Calculated properties

crystal, space group, system, theory, V/N [Å^3/atom], expt.
InAlTe2, Cm, -, SevenNet-l3i5 (machine-learned potential), 33.4, -
CrPdNi2, F222, -, MACE-MPA-0 (machine-learned potential), 12.6, -
Al4N2AsSb, P3m1, -, MACE-MPA-0 (machine-learned potential), 16.8, -
ZrAl3-type Pd3In, -, -1.5% biaxial strain parallel to (110), r²SCAN, 15.9, -
C10H14FeN4O12, P-1, pressure: 2 GPa, rVV10, 8.3, "C10H14FeN4O12 (P-1) at ambient pressure: volume 9.23 Å³/atom (292 K, diffraction)"
wurtzite-stannite Cu2CdSiS4, -, pressure: 7.5 GPa, HSE, 17.9, Cu2CdSiS4 (Pmn21) at ambient pressure: volume 19.24 Å³/atom (diffraction)
La2Ir4GeSi3, P-4m2, -1.2% biaxial strain parallel to (001), r²SCAN, 17.7, -
Y2Ni3SnGe4, P-4m2, -, r²SCAN+rVV10, 17.0, -
GaAlN2, Cm, -, MACE-MPA-0 (machine-learned potential), 11.2, -
NbPdSi, Pnma, +2% strain applied along the [100] axis, GGA-PBEsol, 14.9, -
Cd2Hg2SSe3, P3m1, -, Stillinger-Weber (force field), 27.1, -
SnSe2 (tin(IV) selenide), R-3m, +2% strain applied along the [11-20] axis, vdW-DF-cx, 27.6, unstrained SnSe2 (P-3m1): volume 25.74 Å³/atom (diffraction)
Ge7Si6C3, R3m, at 12 GPa, r²SCAN, 15.8, -
La2GeI2, R-3m, pressure: 2 GPa, DFT-LDA, 33.5, La2GeI2 (R-3m) at ambient pressure: volume 37.51 Å³/atom (diffraction)
Sr3Sb2P, P-62m, -, r²SCAN, 34.4, -
Ge2PbC2, C2/m, -, GGA-PBEsol, 15.5, -